First-principles data

[HISS] MnTlAl2 (I4/mmm, no. 139) (remark: not the ground state): theoretical bandgap = 0.00 eV
[PET-OMAD-S (machine-learned potential)] TiPdPt (P63/mmc, no. 194): average volume per atom = 15.0 A^3/atom
[r²SCAN+SOC] Sc4Au3 (R-3m, no. 166): formation energy from the elements = -0.75 eV atom⁻¹
[DFT (PBEsol)] YNiC2 (Amm2): DOS near E_F (about ±0.2 eV) = 0.319 states/eV per atom, average electron speed at the Fermi level = 3.504 10⁵ m/s
[MS-PBEl] TaPt3 (P4/mmm): average volume per atom = 15.4 A^3/atom; vs lab value: TaPt3 (Pmmn): volume 15.39 Å³/atom (diffraction)
[DFT (r2SCAN)] HfVB2 (Amm2): density = 9.496 g/cm3, mean nearest-neighbour (NN) spacing = 2.073 Å, unit cell dimension a = 3.076 Å, unit-cell parameter b = 3.246 Å, lattice parameter c = 8.795 Å, mean V-site bond distance (CN = 6) = 2.307 Å
[DFT-LDA] CsLiZnTe2 (I-4m2, no. 119): conduction-band effective mass = 0.16 m_e
[r²SCAN+D3(BJ)-ATM] Sr2PdPtP2 (Pc, no. 7): DOS near E_F (about ±0.4 eV) = 0.406 states/eV per atom